First-principles data

SrCdAsI (R-3m, no. 166), -2% biaxial strain in the (0001) plane by TASK => calculated band gap 1.77 eV
zinc-blende ZnS, -1% uniaxial strain along [001] by r2SCANh => calculated band gap 3.36 eV [observed: unstrained ZnS (sphalerite, F-43m): band gap 3.6 eV]
Pd5Si (R32, no. 155) by HSE => mean atomic volume 14.4 Å^3/atom
Rb2Li2TeSe (Imma, no. 74), -1% uniaxial strain along [001] by r²SCAN (remark: without LO-TO splitting) => top zone-centre optical mode 339 cm-1
silicon dioxide (Ibam, no. 72), -2.4% uniaxial strain along [100] by r2SCAN+D4 => calculated minimum direct energy gap 6.680 eV [observed: unstrained SiO2 (P42/mnm): optical gap 8.75 eV (single crystal, 290 K, optical absorption threshold)]
TiNbAl2 (P4/mmm, no. 123) by LAK => DOS within ~0.2 eV of EF 0.527 states/eV per atom, average electron speed at the Fermi level 5.309 10⁵ m/s
CaNi2Zn2 (I4/mmm) by AM05 => formation enthalpy -0.16 eV/atom
SnGeSiO6 (P312, no. 149) by r²SCAN (remark: doubtful) => hole eff. mass (directional harmonic avg.) 2.989 m0
SrCa2SSe2 (Immm, no. 71), -3.6% biaxial strain in the (001) plane by GGA-PBEsol => lowest q = 0 optical phonon frequency ν_opt (minus sign if imaginary) 109.3 cm-1, average high-frequency dielectric constant 5.684, n_avg (long-wavelength limit, mean over directions) 2.384
cotunnite-type ZrO2 (Pnma) by r²SCAN => average high-frequency dielectric constant 5.763, n_avg (long-wavelength limit, mean over directions) 2.401 [observed: ZrO2 (phase not stated): electronic permittivity 4.8 (from refractive index squared), refractive index 2.13]
Ti2CN (P-3m1, no. 164) by SevenNet-0 (machine-learned potential) => mean atomic volume 9.9 Å^3/atom
Sr2LaAgF8 (I4/mmm, no. 139) by HSE => mean atomic volume 16.4 Å^3/atom
Cd3Zn2Te5 (R3m, no. 160), -1.5% uniaxial strain along [11-20] by r²SCAN => lowest q = 0 optical phonon frequency ν_opt (minus sign if imaginary) 22.03 cm-1
CoMo3 (Immm, no. 71), -0.5% uniaxial strain along [001] by HSE => magnetic moment 0.59 μ_B/atom
I2Br (C2), +2% uniaxial strain along [010] by rVV10 => calculated minimum direct energy gap 1.290 eV
Ti10PbSi (C2/m) by GGA-PBEsol (remark: doubtful: it relaxed to a cell whose proportions differ from the given one's by over 8%) => DOS within ~0.4 eV of EF 1.323 states/eV per atom, shear modulus (VRH average) 33.76 GPa, E_Hill 92.64 GPa, highest Γ-point phonon frequency of the simulation cell 291.4 cm-1, mixing energy relative to Ti5Si and Ti5Pb in the Cmmm structure 26.70 meV/atom, Hill-averaged Poisson ratio 0.372
lanthanum oxyselenide (I4/mmm, no. 139), +0.5% biaxial strain in the (001) plane by PET-OMat-S (machine-learned potential) => energy difference ΔE with respect to the unstrained lattice 0.523 meV/atom, mean in-plane stress (negative in compression) 0.732 GPa
SrPt6B2 (P6/mmm, no. 191) by MS2 (remark: doubtful: it includes the strain energy of another functional's geometry) => formation enthalpy -0.43 eV/atom
Cs6OS2 (P-3m1, no. 164) by GGA-PBEsol => lowest q = 0 optical phonon frequency ν_opt (minus sign if imaginary) -30.93 cm-1, average high-frequency dielectric constant 4.401, n_avg (long-wavelength limit, mean over directions) 2.098, birefringence (ne − no) 0.012
AuCuAl2O4 (P-6m2, no. 187) by TASK => average electron effective mass 0.84 m0
CdZnS2 (R3m), -1.6% uniaxial strain along [0001] by GGA-PBEsol => mean atomic volume 21.8 Å^3/atom
MgAg2SnS4 (I-42m, no. 121) by HSE => average electron effective mass 0.22 m0
RbKHgTe (F-43m, no. 216) by HSE => formation enthalpy -0.83 eV/atom
In3Sb2 (P-3m1, no. 164) by SOGGA11 => formation enthalpy -0.02 eV/atom